First-principles data

Formula, Symmetry, System, Method, Result, measured
Hf₄AuCuAl₆, No. 12, "(001) biaxial strain, ε = -0.5%", PBEsol, "density of states within about 0.4 eV of the Fermi level 0.647 states/eV per atom; energy relative to the unstrained cell 0.828 meV/atom; mean in-plane stress, positive in tension -1.514 GPa", -
Cu₂GeTe₃, No. 9, -, PBEsol, volume 26 Å³/atom, -
Sn₃GeO₈, No. 10, -, rigid-ion Morse (force field), bulk modulus 229 GPa, -
CuS, No. 131, -3% uniaxial strain parallel to [110], PBEsol, volume 18 Å³/atom, unstrained CuS (P63/mmc): volume = 17.01 Å³/atom (diffraction)
CoIr2RuSi4, Pm, at 6 GPa, r²SCAN, computed band gap 0.0 eV, -
Pt₃NiAl₄, No. 146, +1% uniaxial strain parallel to [11̄00], PBEsol, computed band gap 0.0 eV, -
MoTe₂, -, 2D sheet, r²SCAN, lowest optical phonon at the zone centre (negative if imaginary) 117.5 cm⁻¹, -
In₃GaP₄, No. 25, "(001) biaxial strain, ε = +1.5%", PBE+D3(BJ), mean electron mass 0.06 m_e, -